Compound & Symmetry & System & Method & Remark & Result & experiment \\
\hline
(100)-oriented monoclinic Mg$_5$ZnO$_6$ surface & No. 12 & 19.2 Å film & GGA-PBE & - & surface energy per unit area 0.9 J m-2 & - \\
trigonal ordered Ga$_{0.25}$Al$_{0.75}$N & No. 156 & - & HSE06@PBE & - & theoretical smallest direct gap 4.711 eV & Ga0.25Al0.75N (alloy, P63mc): band gap 5.2 eV (film, doped, 295 K, photoluminescence) \\
BiInSb2Te6 & Cm & - & PBE+D3(BJ) & - & formation enthalpy -0.2 eV per atom & - \\
SiO$_2$ & - & slab model of the (001) surface, about 9 Å thick, with S for the outermost O & SCAN & - & conduction band minimum below the vacuum level 4.1 eV & - \\
Zr2CN & R-3m & (11-20) surface, 9.8 Å film & GGA-PBE & doubtful: it includes the strain energy of another functional's geometry & surface energy per unit area 3.1 J m-2 & - \\
Ti2S3Se & P3m1 & neutral S vacancy (site 3 of 3), 24-atom cell, from the pure elements & DFT-LDA & doubtful: it includes the strain energy of another functional's geometry & formation energy 3.0 eV & - \\
orthorhombic TiVSi$_4$ & No. 22 & - & SevenNet-0 (machine-learned potential) & - & compression modulus 167 GPa & - \\
Ti2NbAl9 & C2/m & Hf substituting for Ti, 1 in 6 & GGA-PBE & - & DOS within ~0.4 eV of E$_F$ 0.337 states/eV per atom & - \\
orthorhombic HfWO$_5$ & No. 26 & - & GGA-PBEsol & - & atomic volume 17 A^3/atom & - \\
trigonal Hf₂SSeTe₂ & P3m1 & point defect Nb_Hf (site 2 of 4), 1 in 12 & PET-OMAD-S (machine-learned potential) & doubtful: it includes the strain energy of another functional's geometry & substitution energy 1.2 eV & - \\
AlB2P2As & Imm2 & Si substituting for Al, 1 in 5 & PBE+D3(BJ) & doubtful: it includes the strain energy of another functional's geometry & substitution energy 1.0 eV & - \\
hexagonal WMoSe$_2$Te$_2$ & No. 187 & neutral Se vacancy (V$_{\mathrm{Se}}$), under -0.75% of biaxial strain in the (0001) plane (on the ordered crystal's own axes), 24-atom cell, from the pure elements & MACE-MPA-0 (machine-learned potential) & doubtful: it includes the strain energy of another functional's geometry & formation energy 2.6 eV & - \\
(110)-oriented orthorhombic ordered Ge$_{0.5}$Si$_{0.5}$O$_2$ surface & No. 20 & 10.0 Å film & GGA-PBEsol & - & theoretical E$_{gap}$ 3.6 eV & - \\
(0001)-oriented hexagonal Lu$_2$O$_3$ surface & - & 11.4 Å film & GGA-PBE & - & theoretical E$_{gap}$ 3.6 eV & bulk Lu2O3 (Ia-3): band gap 5.5 eV \\
rhombohedral CdInAlO$_4$ & No. 160 & - & PBE+D3 & - & hole conductivity effective mass (directional harmonic mean) 2.574 m0 & - \\
Sn4S3O & - & sheet & GGA-PBEsol & - & formation enthalpy -0.6 eV per atom & - \\
In2SeS & Pmn21 & (100) surface, 4.1 Å film & GGA-PBE & - & conduction band minimum below the vacuum level 4.5 eV & - \\
TiO$_2$ & - & slab model of the (110) surface, about 12 Å thick, with S for the outermost O & r2SCAN meta-GGA & doubtful & DOS within ~0.2 eV of E$_F$ 0.156 states/eV per atom & - \\
hexagonal VSnH & No. 187 & - & GGA-PBEsol & without LO-TO splitting & maximum zone-center phonon frequency (no LO-TO splitting) 1173 1/cm & - \\
orthorhombic ordered Hf$_{0.25}$Ti$_{0.75}$O$_2$ & No. 21 & vanadium replacing Ti (site 2 of 2), 1 in 9 & DFT-LDA & doubtful: the k-mesh, or the interpolation on it, may be too coarse & total spin moment m$_s$ of the cell 0.926 μB; maximum local spin moment 0.779 μB & - \\
h-BN-type MgO & - & neutral Mg vacancy (V$_{\mathrm{Mg}}$), 32-atom cell & r2SCAN meta-GGA & - & theoretical widest gap in the density of states around E$_F$ 3.881 eV; theoretical HOMO-LUMO energy gap ΔE$_{HL}$ 0.000 eV & undoped MgO (Fm-3m): band gap 7.8 eV \\
(010)-oriented FeB-type HfSi surface & No. 62 & 7.5 Å film & PET-OMAD-S (machine-learned potential) & - & surface energy per unit area 2.0 J m-2 & - \\
monoclinic InGa$_2$Al$_3$N$_6$ & No. 8 & - & GGA-PBE & - & m$_e$* 0.21 m0 & - \\
rhombohedral Sb2Se3 & R-3m & sheet, 2 layers & PET-MAD-S 1.6 (machine-learned potential) & doubtful: it includes the strain energy of another functional's geometry & cleavage energy E$_{cl}$ 0.0 J m-2 & - \\